HfRh5 [Cmmm], +1.5% biaxial strain in the (100) plane / PET-OMAD-S (machine-learned potential) / atomic volume 14.6 A^3/atom
PtIrCo4Ti2 [P4/mmm, #123] / DFT-r2SCAN / atomic volume 12.4 A^3/atom
Ga5NiU [P4/mmm, #123] / PET-OMat-S (machine-learned potential) (remark: not the ground state) / lowest q = 0 optical phonon frequency ν_opt (minus sign if imaginary) 92.50 cm^-1
Nb2ZrSeTe5 [P3m1] / optB88-vdW / near-Fermi-level density of states (DOS, window half-width ≈ 0.2 eV) 0.672 states/eV per atom
PbAs4Se7 [P-3m1, #164] / r2SCAN+rVV10 / formation enthalpy -0.17 eV atom⁻¹
LuLiS2 [R-3m, #166] / DFT (LDA) / reciprocal of the direction-averaged inverse hole effective mass 0.795 m_0
Mo3InO9 [P6mm] / r2SCAN-L / near-Fermi-level density of states (DOS, window half-width ≈ 0.4 eV) 0.225 states/eV per atom / spin polarization near the Fermi level 57.16 % / largest local spin magnetic moment μ_spin 0.317 μB
PdGeS2Se [C2/m, #12] / HLE17 / reciprocal of the direction-averaged inverse hole effective mass 1.193 m_0
demicheleite-(Br) (BiSBr) [Pnma, #62] / r2SCAN+D3(BJ) / volumetric mass density 6.469 g/cm^3 / mean nearest-neighbour (NN) spacing 2.748 Å / a 8.235 Å / lattice constant b 4.060 Å / c lattice constant 9.856 Å / mean Br-site bond distance (CN = 2) 3.031 Å [experimental value: density 6.83 g/cm³ (298 K, X-ray), a = 8.155, b = 4.064, c = 9.86 Å (powder X-ray diffraction, on the paper's own axes)]
RuFe2B3 [R32, #155] / DFT-r2SCAN / elastic stiffness coefficient c33 679.4 GPa / elastic stiffness coefficient c44 194.4 GPa / νH 0.254 / longitudinal acoustic velocity (polycrystalline average) 8.421 km/s / aggregate shear-wave velocity VS 4.836 km/s / ΘD (elastic) 775.7 K
B8 BeSe, at 6 GPa / HLE16 / reciprocal of the direction-averaged inverse hole effective mass 0.420 m_0
Cu9NiPt2 [Cmmm, #65], +3% biaxial strain in the (001) plane / DFT-PBEsol / near-Fermi-level density of states (DOS, window half-width ≈ 0.4 eV) 0.566 states/eV per atom / strain energy Es 7.091 meV per atom / avg. in-plane stress (+ = tension) 2.970 GPa
K2SI3Br3 [Fmm2, #42] / DFT-PBEsol / me* 0.21 m_0
PbCuPt2O6 [Cmmm] / DFT (LDA) / largest local spin magnetic moment μ_spin 0.000 μB
Zr2ScN [P63/mmc] / SevenNet-0 (machine-learned potential) / bulk modulus B0 94 GPa
MgGeO3 ilmenite / rigid-ion Morse (force field) / atomic volume 9.9 A^3/atom [experimental value: volume 9.67 Å³/atom (diffraction)]